Simulation summary

We ran r²SCAN+SOC on Ta₈Ru₃In (P4/mmm, tetragonal) and found that its E_f is -0.18 eV atom⁻¹. We ran r²SCAN on Sr₂CuO₃ (Immm, orthorhombic) and found that its volume is 14.5 Å³/atom. Measurements on Sr2CuO3 (Immm) find a volume of 14.54 Å³/atom (diffraction). We ran r²SCAN on KAlTe₂ (P4₂/m, tetragonal) and found that its calculated minimum direct energy gap is 2.694 eV. When In₃PBi₂ (P4/mmm, tetragonal) is calculated with HISS, the volume is 25.7 Å³/atom. When ordered Mg₀.₂₅Hg₀.₇₅Se (C2/m, monoclinic) is calculated with PET-MAD-S 1.6 (machine-learned potential) (remark: without LO-TO splitting), the highest phonon wavenumber at q = 0 (without LO–TO splitting) is 234 cm-1. We ran PBEsol on ordered PbSe₀.₅S₀.₅ (P4/mmm, tetragonal) and found that its volume is 27.1 Å³/atom. We ran MVS on Ru₄Cu (I4/m, tetragonal) and found that its electronic density of states near the Fermi level (within about 0.2 eV) is 1.278 states/eV per atom. We ran HSE06 on CuCo2Al3 (I4/mmm) and found that its C33 is 223.1 GPa, its C44 is 135.8 GPa, its ν_VRH is 0.271, its polycrystalline P-wave velocity is 6.959 km s⁻¹, its isotropic aggregate VS is 3.900 km s⁻¹ and its Debye temperature from elastic constants is 568.8 K. When HfZr4Ag (P4/mmm) is calculated with PBEsol, the C33 is 142.1 GPa, the C44 is 57.62 GPa, the ν_VRH is 0.331, the polycrystalline P-wave velocity is 4.301 km s⁻¹, the isotropic aggregate VS is 2.163 km s⁻¹ and the Debye temperature from elastic constants is 261.1 K. When V₃FeN (Cmcm, orthorhombic) is calculated with r²SCAN, the electronic density of states near the Fermi level (within about 0.2 eV) is 0.935 states/eV per atom. We ran BEEF-vdW on HfTiGe₂O₈ (Imm2, orthorhombic) and found that its volume is 10.8 Å³/atom. We ran r²SCAN on SrCaPd₂O₆ (Amm2, orthorhombic) (-1.6% uniaxial strain along [010]) and found that its volume is 11.7 Å³/atom. We ran HSE06 on ScTaFeGe₂ (C2/m, monoclinic) (on the lattice of ScZrFeGe2) and found that its electronic density of states near the Fermi level (within about 0.2 eV) is 0.220 states/eV per atom. We ran HSEsol+SOC on CaHfPb2O6 (F-43m) and found that its calculated band gap is 3.88 eV. When Hf₃Ni₃Ge₂Si (P6̄2m, hexagonal) (+3.6% biaxial strain in the (10-10) plane) is calculated with PBEsol, the volume is 15.2 Å³/atom. We ran r²SCAN on BeSnZnSe3 (P3m1) (remark: doubtful: it relaxed to a cell whose proportions differ from the given one's by over 8%) and found that its E_f is -0.51 eV atom⁻¹. When Pb₅CdSe₆ (C2/m, monoclinic) is calculated with r²SCAN, the hole effective mass (harmonic mean over directions) is 0.471 m_0. When Cu₄Si (I4/m, tetragonal) (+1% uniaxial strain along [110], other dimensions held) is calculated with rVV10, the calculated band gap is 0.00 eV. When BaCaMnO₄ (I4mm, tetragonal) is calculated with PBEsol, the hole effective mass (harmonic mean over directions) is 1.679 m_0, the shear modulus (VRH average) is 61.11 GPa, the Hill Young's modulus EH is 154.0 GPa, the frequency of the highest optical mode at Γ in the computed cell is 751.9 cm-1, the highest spin magnetic moment among all atomic sites is 2.365 μ_B and the ν_VRH is 0.260. We ran r²SCAN on ZnCdH4F8 (F222) and found that its volume is 9.4 Å³/atom. We ran LDA on RbIrS₂ (P3̄m1, trigonal) and found that its Debye temperature from elastic constants is 304.9 K. When Ti₇Cu (I4/mmm, tetragonal) is calculated with PET-OMat-S (machine-learned potential), the E_f is 0.02 eV atom⁻¹. We ran HLE16 on BaZn₂O₃ (Immm, orthorhombic) and found that its mean high-frequency relative permittivity is 3.763 and its n∞ (orientational average) is 1.940. We ran PBEsol on Zr5IrGa2 (I4/mmm) and found that its E_f is -0.48 eV atom⁻¹. We ran r²SCAN on AgSnGe₂Te₄ (P2/m, monoclinic) (+1.5% uniaxial strain along [010], other dimensions held) and found that its calculated band gap is 0.00 eV. When YNi₂B₂C (I4/mmm, tetragonal) (+3% shear strain between [001] and [100]) is calculated with PBEsol, the electronic density of states near the Fermi level (within about 0.2 eV) is 0.476 states/eV per atom, the energy difference ΔE with respect to the unstrained lattice is 1.858 meV atom⁻¹ and the shear stress τ is 1.878 GPa. When Pt₂Ni₃TiAl₆ (Amm2, orthorhombic) (+1.5% uniaxial strain along [100]) is calculated with PBEsol (remark: doubtful: the average over energy may be far from the value at the Fermi level itself, and can even change the other way), the electronic density of states near the Fermi level (within about 0.4 eV) is 0.473 states/eV per atom. We ran HSE06+D3(BJ) on C3HClTe3 (P21/c) (at 4 GPa) and found that its calculated minimum direct energy gap is 1.351 eV and its hole effective mass (harmonic mean over directions) is 1.234 m_0. We ran PBEsol on Mo₄Co₃Ir₃ (P3m1, trigonal) and found that its electronic density of states near the Fermi level (within about 0.2 eV) is 1.111 states/eV per atom, its spin polarization near EF is 0.31 % and its highest spin magnetic moment among all atomic sites is 1.557 μ_B. We ran PBEsol on Ag5Ge (Amm2) (on the lattice of Ag5Si) and found that its electronic density of states near the Fermi level (within about 0.2 eV) is 0.324 states/eV per atom. When LiAuAl₂Se₄ (I4̄2m, tetragonal) is calculated with HSE03 (remark: doubtful), the hole effective mass (harmonic mean over directions) is 0.836 m_0. We ran BEEF-vdW on Ru4RhNi (P3m1) (at 7.5 GPa) and found that its electronic density of states near the Fermi level (within about 0.2 eV) is 1.081 states/eV per atom.